1. 2H-WSe2 (P63/mmc), -3% uniaxial strain along [0001]: GFN1-xTB (tight binding) volume 18.4 Å³ per atom; vs lab value: unstrained WSe2 (P63/mmc): volume = 20.15 Å³/atom (diffraction)
2. RaMgPH (#156), -0.5% biaxial strain parallel to (0001): r2SCAN meta-GGA strain normal to the (0001) plane 0.436 %
3. WN (#186): DFT (PBEsol) (remark: without LO-TO splitting) highest zone-center phonon 644 cm⁻¹
4. Au3NbTe4 (P-43m), -1% biaxial strain in the (110) plane: r2SCAN meta-GGA theoretical smallest direct gap 1.354 eV